Task: estimate the PBEsol result for ordered Ga₀.₇₅Al₀.₂₅As(010) surface (No. 8) (10.2 Å thin film).
Answer: conduction band minimum below the vacuum level 4.00 eV

Q: What does PET-OMat-S (machine-learned potential) give for a neutral Bi interstitial in pyrite-type PtBi2 (Pa-3) (24-atom cell, Bi-rich)?
A: The formation energy E_f is 1.94 eV.

Task: estimate the LDA result for the (10-10) facet of aluminium nitride (AlN) (8.1 Å thin film).
Answer: E_surf 2.47 J/m²

Task: estimate the LDA result for a sheet of SnBiSbTe4 (R3m) (2 layers).
Answer: electron band mass 0.10 mₑ

Task: estimate the PBE result for dhcp cobalt metal(10-10) surface (8.6 Å thin film).
Answer: mean distance to the closest neighbouring atom 2.435 Å, geometric slab thickness excluding atomic radii 7.727 Å and minimum distance between any two atoms 2.421 Å

Q: What does PBEsol give for the (11-20) surface of CdHgSeTe (R3m) (6.7 Å film)?
A: The mean distance to the closest neighbouring atom is 2.645 Å, the geometric slab thickness excluding atomic radii is 4.988 Å and the minimum distance between any two atoms is 2.579 Å.

Q: What does r²SCAN+D3(BJ) give for a nanosheet of TiMoTe₄ (No. 31) (1 monolayer)?
A: The cleavage energy E_cl is 0.57 J/m².

Task: estimate the PBEsol result for the (001) facet of iron diantimonide (FeSb₂) (No. 58) (7.8 Å thin film) (remark: doubtful).
Answer: mean distance to the closest neighbouring atom 2.463 Å, geometric slab thickness excluding atomic radii 6.175 Å and minimum distance between any two atoms 2.431 Å

Q: What does rev-vdW-DF2 give for a neutral Se interstitial in Pt2Se3Te (P-3m1) (36-atom cell, from the pure elements) (remark: doubtful: it includes the strain energy of another functional's geometry)?
A: The formation energy E_f is 3.29 eV.

Q: What does PBE+D3(BJ) give for NbSnSeS3 (Pm)?
A: The density ρ is 4.870 g/cm3, the mean distance to the closest neighbouring atom is 2.505 Å, the a is 5.688 Å, the unit-cell edge length b is 3.532 Å, the cell parameter along the c axis is 6.565 Å and the β (conventional cell) is 91.31 degrees.

Task: estimate the r2SCAN result for ordered CdSe₀.₅S₀.₅(100) surface (No. 31) (8.6 Å thin film).
Answer: mean distance to the closest neighbouring atom 2.525 Å, geometric slab thickness excluding atomic radii 6.944 Å and minimum distance between any two atoms 2.477 Å

Task: estimate the r²SCAN+rVV10 result for PtNiGe₂(010) surface (No. 26) (18.2 Å thin film).
Answer: D(E) averaged from about 0.2 eV below to about 0.2 eV above E_F 0.452 states/eV per atom

Task: estimate the PBE result for a neutral native oxygen interstitial (Oᵢ) in Ge₂N₂O (No. 36) (30-atom simulation cell, with respect to the elemental phases).
Answer: formation energy E_f 1.01 eV

Q: What does PBE+D3(BJ) give for Au₂TlGa₃ (No. 42)?
A: The D(E) averaged from about 0.4 eV below to about 0.4 eV above E_F is 0.374 states/eV per atom.

Q: What does PW91 give for Ti (P6/mmm)?
A: The cell volume per atom is 17.2 Å³/atom.
As measured, Ti (P63/mmc) has a volume of 17.64 Å³/atom (diffraction).

Task: estimate the HSE06@PBE result for the (010) surface of Ge3SSeTe (Cm) (4.0 Å film).
Answer: ionization potential (IP) 5.10 eV